DFT results

Crystal; Space group; Case; experiment; Method; Remark; Result
tetragonal LaAg2Al2; I4/mmm, no. 139; +1% [110] uniaxial strain; -; r²SCAN; -; "a-axis length 4.550 Å; unit-cell edge length c 10.42 Å; density 6.288 g cm⁻³; mean distance to the closest neighbouring atom 2.768 Å; shortest bond length from La to its first coordination sphere 3.445 Å; largest La–ligand distance in the first coordination shell 3.482 Å"
D022 Pd3In; -; under 7.5 GPa pressure; Pd3In (I4/mmm) at ambient pressure: a = 4.1, c = 7.476 Å; r²SCAN; -; "a-axis length 4.062 Å; unit-cell edge length c 7.432 Å; density 11.75 g cm⁻³; mean distance to the closest neighbouring atom 2.753 Å; shortest bond length from Pd to its first coordination sphere 2.753 Å; largest Pd–ligand distance in the first coordination shell 2.873 Å"
tetragonal LaIr2B2N; I4/mmm, no. 139; +1.6% [001] uniaxial strain; -; r²SCAN; -; "a-axis length 3.873 Å; unit-cell edge length c 10.29 Å; density 12.02 g cm⁻³; mean distance to the closest neighbouring atom 1.942 Å; shortest bond length from N to its first coordination sphere 1.492 Å; largest N–ligand distance in the first coordination shell 1.492 Å"
monoclinic Mg3Pt6CoNi2; C2/m, no. 12; -; -; PBEsol; -; "a-axis length 7.880 Å; length of lattice vector b 7.175 Å; unit-cell edge length c 6.214 Å; density 14.13 g cm⁻³; mean distance to the closest neighbouring atom 2.648 Å; conventional unit cell angle β 108.2 °"
3R-NbS2; -; ε_biax = -1% in the (0001) plane; "unstrained NbS2 (3-layer polytype, R3m): a = 3.329, c = 17.91 Å; unstrained NbS2 (rhombohedral, R3m): density 4.4 g/cm³ (298 K)"; r2SCAN+D3(BJ); -; "a-axis length 3.299 Å; unit-cell edge length c 18.23 Å; density 4.553 g cm⁻³; mean distance to the closest neighbouring atom 2.463 Å; shortest bond length from Nb to its first coordination sphere 2.462 Å; largest Nb–ligand distance in the first coordination shell 2.466 Å"
B1 AlN; -; +0.8% [111] uniaxial strain; "unstrained AlN (rock salt (B1), Fm-3m): a = 4.043 Å; unstrained AlN (wurtzite, P63mc): density 3.26 g/cm³ (300 K)"; r²SCAN; -; "a-axis length 4.043 Å; density 4.119 g cm⁻³; mean distance to the closest neighbouring atom 2.022 Å; shortest bond length from Al to its first coordination sphere 2.022 Å; largest Al–ligand distance in the first coordination shell 2.022 Å; strain averaged over the two transverse directions -0.049 %"
tetragonal ZnGeP2; P-4m2, no. 115; ε_biax = +2% in the (001) plane; unstrained ZnGeP2 (chalcopyrite, I-42d): density 4.18 g/cm³ (298 K, X-ray); r²SCAN; -; "a-axis length 3.882 Å; unit-cell edge length c 5.382 Å; density 4.094 g cm⁻³; mean distance to the closest neighbouring atom 2.355 Å; shortest bond length from P to its first coordination sphere 2.348 Å; largest P–ligand distance in the first coordination shell 2.375 Å"
orthorhombic SiC; Imm2, no. 44; under 5 GPa pressure; SiC (2H wurtzite, P63mc) at ambient pressure: density 3.2 g/cm³ (single crystal, X-ray density, X-ray diffraction); r²SCAN; -; "a-axis length 3.067 Å; length of lattice vector b 9.321 Å; unit-cell edge length c 4.464 Å; density 3.130 g cm⁻³; mean distance to the closest neighbouring atom 1.753 Å; shortest bond length from C to its first coordination sphere 1.608 Å"
monoclinic HgMoO4; C2/c, no. 15; ε_biax = +1.2% in the (100) plane; HgMoO4 (C2/c): a = 11.282, b = 6.055, c = 5.154 Å (structure determination, on the paper's own axes); r²SCAN; doubtful: two programs disagree under PBEsol; a-axis length 11.20 Å
ε-W2C; -; -; "a = 5.185, c = 4.723 Å (ε-Fe2N type, powder, sintered at 1920 K, composition about WC0.43-0.45, neutron diffraction); W2C (hexagonal): density 17.2 g/cm³ (theoretical density)"; r²SCAN; -; "a-axis length 5.224 Å; unit-cell edge length c 4.747 Å; density 16.86 g cm⁻³; mean distance to the closest neighbouring atom 2.099 Å"
MgNi2In; P4/mmm; -; -; r²SCAN; -; "a-axis length 4.252 Å; unit-cell edge length c 3.180 Å; density 7.410 g cm⁻³; mean distance to the closest neighbouring atom 2.655 Å"
triclinic ZnFeP2O7; P1, no. 1; -; -; PBEsol; -; "a-axis length 4.559 Å; length of lattice vector b 5.088 Å; density 3.967 g cm⁻³; mean distance to the closest neighbouring atom 1.606 Å"
cubic Nb2MoRu; Fm-3m, no. 225; -; -; r²SCAN; -; "a-axis length 6.373 Å; density 9.823 g cm⁻³; mean distance to the closest neighbouring atom 2.760 Å"
BaCa2SeO6; R-3; +2% biaxial strain in the (0001) plane; -; r²SCAN; -; "a-axis length 6.100 Å; unit-cell edge length c 13.64 Å; density 4.447 g cm⁻³; mean distance to the closest neighbouring atom 2.024 Å; shortest bond length from Se to its first coordination sphere 1.828 Å; largest Se–ligand distance in the first coordination shell 1.828 Å"
tetragonal HfMnAu4; P4/mmm, no. 123; under 16 GPa pressure; -; r²SCAN; -; "a-axis length 3.377 Å; unit-cell edge length c 8.534 Å; density 17.42 g cm⁻³; mean distance to the closest neighbouring atom 2.761 Å; shortest bond length from Hf to its first coordination sphere 2.798 Å; largest Hf–ligand distance in the first coordination shell 2.909 Å"
SrNbNO2; I4cm; -; -; HSE06; -; "a-axis length 5.561 Å; unit-cell edge length c 8.641 Å; density 5.631 g cm⁻³; mean distance to the closest neighbouring atom 2.037 Å; shortest bond length from Nb to its first coordination sphere 1.805 Å; largest Nb–ligand distance in the first coordination shell 2.020 Å"
orthorhombic CN; Pnnm, no. 58; +0.5% [010] uniaxial strain; CN (Pnnm): a = 3.935 Å (single crystal, synchrotron single-crystal XRD, on the paper's own axes); HSE06; -; "a-axis length 3.906 Å; length of lattice vector b 5.289 Å; unit-cell edge length c 2.356 Å; density 3.550 g cm⁻³; mean distance to the closest neighbouring atom 1.423 Å; shortest bond length from C to its first coordination sphere 1.423 Å"
monoclinic ordered LiGaSe1.5Te0.5; C2, no. 5; ε_biax = -1% in the (010) plane; -; r²SCAN; -; "a-axis length 12.36 Å; length of lattice vector b 6.002 Å; unit-cell edge length c 6.002 Å; density 4.359 g cm⁻³; mean distance to the closest neighbouring atom 2.468 Å; shortest bond length from Li to its first coordination sphere 2.533 Å"
AlNbO4; Pnc2; -; -; r²SCAN; -; "a-axis length 4.820 Å; length of lattice vector b 4.601 Å; unit-cell edge length c 5.459 Å; density 5.044 g cm⁻³; mean distance to the closest neighbouring atom 1.882 Å"
tetragonal YbCo2Ge2; I4/mmm, no. 139; -; -; r²SCAN; -; "a-axis length 3.911 Å; unit-cell edge length c 10.12 Å; density 9.355 g cm⁻³; mean distance to the closest neighbouring atom 2.457 Å; mean Yb–neighbor distance (16 nearest neighbors) 3.129 Å"
tetragonal ordered HgS0.25Se0.25Te0.5; I-42m, no. 121; -; -; r²SCAN; -; "a-axis length 6.328 Å; unit-cell edge length c 12.59 Å; density 7.699 g cm⁻³; mean distance to the closest neighbouring atom 2.671 Å"
rhombohedral Mo2N; R-3m, no. 166; -; Mo2N (phase not stated): density 9.46 g/cm³; r²SCAN; -; "a-axis length 2.880 Å; unit-cell edge length c 14.97 Å; density 9.535 g cm⁻³; mean distance to the closest neighbouring atom 2.145 Å; shortest bond length from N to its first coordination sphere 2.145 Å; largest N–ligand distance in the first coordination shell 2.145 Å"
trigonal ZrReSe3Te; P3m1, no. 156; under 4 GPa pressure; -; r2SCAN+rVV10; -; "a-axis length 3.516 Å; unit-cell edge length c 12.50 Å; density 7.964 g cm⁻³; mean distance to the closest neighbouring atom 2.615 Å; average of the 6 shortest interatomic distances from the Re site 2.527 Å"
monoclinic In7Sn3; C2/m, no. 12; -; -; PBEsol; -; "a-axis length 16.23 Å; length of lattice vector b 4.859 Å; unit-cell edge length c 6.620 Å; density 7.423 g cm⁻³; mean distance to the closest neighbouring atom 3.225 Å; conventional unit cell angle β 96.44 °"